First-principles data

Formula & Symmetry & expt. & Theory & Mean atomic volume [Å3/atom] \\
\hline
hcp rhodium & - & Rh (Fm-3m): volume 13.75 Å³/atom (diffraction) & DFT (PBEsol) & 13.7 \\
SiSn & #186 & - & PET-OMAD-S (machine-learned potential) & 26.9 \\
CsCl-type MgRh & - & volume 14.88 Å³/atom (diffraction) & MACE-MPA-0 (machine-learned potential) & 15.4 \\
hcp copper & - & Cu (Fm-3m): volume 11.81 Å³/atom (diffraction) & DFT (r2SCAN) & 11.5 \\